DFT results

HfSnO (P3m1) was studied in DFT-HSE06, where its calculated band gap equals 0.00 eV. In experiments on unstrained Al5C3N (alloy, P63/mmc), the band gap is 2.2 eV. Al5C3N (P63mc) (+1% uniaxial strain along [11-20]) was studied in DFT-r2SCAN, where its calculated band gap equals 1.03 eV. Experimentally, Cu2InGaTe4 (alloy, I-42d) has a band gap of 1.27 eV (film, optical absorption). tetragonal Cu2InGaTe4 (copper indium gallium telluride) (I-42m) (biaxial ε∥ = +0.5%, (001) plane) was studied in DFT-r2SCAN, where its calculated band gap equals 0.27 eV. tetragonal EuB2 (europium boride) (I4/mmm) (fixed EuC2 cell) was studied in DFT-r2SCAN, where its calculated band gap equals 0.00 eV. Within DFT-HSE06, BaSr2ZnSi2O8 (P-3m1) (-0.75% biaxial strain in the (11-20) plane) is found to have a calculated band gap of 6.38 eV. Within WC, palmierite-type Ba3Nb2O8 (biaxial ε∥ = -2.4%, (0001) plane) is found to have a calculated band gap of 4.55 eV. tetragonal La-Zn-Sn compound La3Zn2Sn (P4/mmm) (fixed La3Zn2Al cell) was studied in DFT-HSE06, where its calculated band gap equals 0.00 eV. Within DFT-HSE06, orthorhombic Y2GaN3 (yttrium gallium nitride) (Immm) is found to have a calculated band gap of 2.07 eV. As measured, HfS2 (P-3m1) has a band gap of 2.01 eV (CdI2-type layered hexagonal, single crystal, 300 K, optical absorption). Within r2SCAN+D3(BJ)-ATM, CdI2-type hafnium disulfide is found to have a calculated band gap of 1.39 eV. Within evGW0@r2SCAN, trigonal BaBeAsH (P3m1) is found to have a calculated band gap of 2.36 eV. In the lab, MgTe (F-43m) shows a band gap of 3.67 eV (2 K). Within DFT-HSE06, cubic magnesium telluride (MgTe) (F-43m) is found to have a calculated band gap of 3.25 eV. Within DFT-r2SCAN, orthorhombic Mg3MoAs4 (magnesium molybdenum arsenide) (Pmn2_1) is found to have a calculated band gap of 0.69 eV. HfZrInAl (P4mm) was studied in DFT-r2SCAN, where its calculated band gap equals 0.00 eV. Within evGW0@PBEsol, orthorhombic BaSeI (Immm) (fixed BaTeI cell) is found to have a calculated band gap of 3.99 eV. Within DD-PBE0, rhombohedral lithium azide (LiN3) (R-3m) is found to have a calculated band gap of 6.79 eV. Within B1WC, trigonal BaAl2ZrO6 (barium aluminum zirconium oxide) (P-3m1) is found to have a calculated band gap of 3.61 eV.